Simulation summary

## Mn4CuAl5 (P4/mmm, No. 123)
DFT-PBEsol results
magnetic moment per atom: 0.87 μB/atom

## Y4CoNi2Ga (Pmm2, No. 25)
PET-OMat-S (machine-learned potential) results
bulk modulus B: 71 GPa

## Ta4Co3Ir3Al6 (Fmm2, No. 42)
SOGGA results
DOS within ~0.4 eV of EF: 0.831 states/eV per atom
spin polarisation in the vicinity of the Fermi level: -3.26 %
largest on-site spin moment: 0.662 μB

## Bi2Sb4Te9 (P3m1), Sn substituting for Sb (site 2 of 4), 1 in 12
r²SCAN+D3(BJ) results
theoretical largest energy gap near the Fermi level: 0.379 eV
theoretical HOMO-LUMO gap: 0.000 eV

## NaMgSb (P4/nmm, No. 129)
DFT-r2SCAN results
average volume per atom: 27.4 Å3/atom
observed: volume 27.57 Å³/atom (diffraction)

## In4PAs3 (Pmn21, No. 31)
DFT-HSE06 results
theoretical smallest valence-to-conduction band gap at the same k-point: 0.531 eV

## β-strontium hafnium sulfide
DFT-HSE06 results
cell parameter a: 7.082 Å
lattice parameter b: 9.746 Å
c: 6.744 Å
density ρ: 5.170 g/cm^3
mean NN distance: 2.617 Å
shortest nearest-neighbor distance: 2.522 Å
observed: a = 8.504, b = 3.8, c = 13.893 Å (single crystal, 300 K, single-crystal XRD, on the paper's own axes)

## Sr5Si2Bi (I4/mcm, No. 140), neutral Si monovacancy, calculated in a cell of 32 atoms
DFT (LDA) results
DOS within ~0.4 eV of EF: 0.465 states/eV per atom

## SnGe3O8 (P2/m, No. 10)
DFT-HSE06 results
theoretical largest energy gap near the Fermi level: 3.370 eV
theoretical HOMO-LUMO gap: 3.370 eV

## Sc2ZrO (P63/mmc), (10-10) surface, 5.4 Å film
vdW-DF3-opt1 results
remark: doubtful: the average over energy may be far from the value at the Fermi level itself, and can even change the other way
DOS within ~0.2 eV of EF: 1.082 states/eV per atom

## NiCuAl2 (P4/mmm), (110) surface, 8.2 Å film
SCAN+rVV10 results
remark: doubtful: it includes the strain energy of another functional's geometry
γ_surf: 1.77 J/m2

## Mg2Pb2SnS5 (R3m, No. 160), P substituting for S (site 1 of 5), substitution level 1/15
DFT (LDA) results
theoretical largest energy gap near the Fermi level: 0.293 eV
theoretical HOMO-LUMO gap: 0.000 eV

## BaTa4O6 (P4/mmm), Sr substituting for Ba, 1 in 4
vdW-DF2 results
DOS within ~0.4 eV of EF: 0.210 states/eV per atom

## In4AlSb5 (I-4m2, No. 119)
PET-OMat-S (machine-learned potential) results
average volume per atom: 35.2 Å3/atom

## Cs3KAg2Sb2 (Pm, No. 6), neutral Sb monovacancy (9-fold site), 32-atom cell, μi = μi(pure element)
DFT-PBEsol results
E_f: 2.64 eV

## Sc3PdO (Cmcm), (110) surface, 9.5 Å film
DFT-HSE06 results
theoretical bandgap: 0.00 eV

## BaRhTeO6 (P312, No. 149)
MACE-MPA-0 (machine-learned potential) results
isotropic shear modulus μ (Hill approximation): 35.95 GPa
E_VRH: 94.65 GPa
C11: 172.9 GPa
C12: 82.57 GPa
C13: 45.88 GPa
C33: 111.6 GPa

## RaSrCdSb2 (Cmc21), (110) surface, 9.4 Å film
WC results
theoretical smallest valence-to-conduction band gap at the same k-point: 0.886 eV

## TiRhPtAu (I-4m2, No. 119)
PET-MAD-S 1.6 (machine-learned potential) results
enthalpy of formation: -0.65 eV per atom

## Sc3Pt2Au (P4/mmm, No. 123), neutral Sc-on-Pt antisite, calculated in a cell of 24 atoms
DFT-PBEsol results
remark: doubtful: the average over energy may be far from the value at the Fermi level itself, and can even change the other way
DOS within ~0.4 eV of EF: 0.802 states/eV per atom

## NbNi2Al5 (I4/mmm, No. 139), (100) slab, 7.9 Å thick film
DFT-HSE06 results
remark: doubtful: it includes the strain energy of another functional's geometry
γ_surf: 1.85 J/m2

## YFeB (P4/nmm), (100) surface, 8.8 Å film
rev-vdW-DF2 results
theoretical bandgap: 0.00 eV

## ZrInTe (I4/mmm), (100) surface, 4.0 Å film
GAM results
DOS within ~0.2 eV of EF: 1.196 states/eV per atom

## CaSn2O3 (Pnma, No. 62), 2D sheet, 2 ML
HSE06+D3 results
theoretical bandgap: 2.50 eV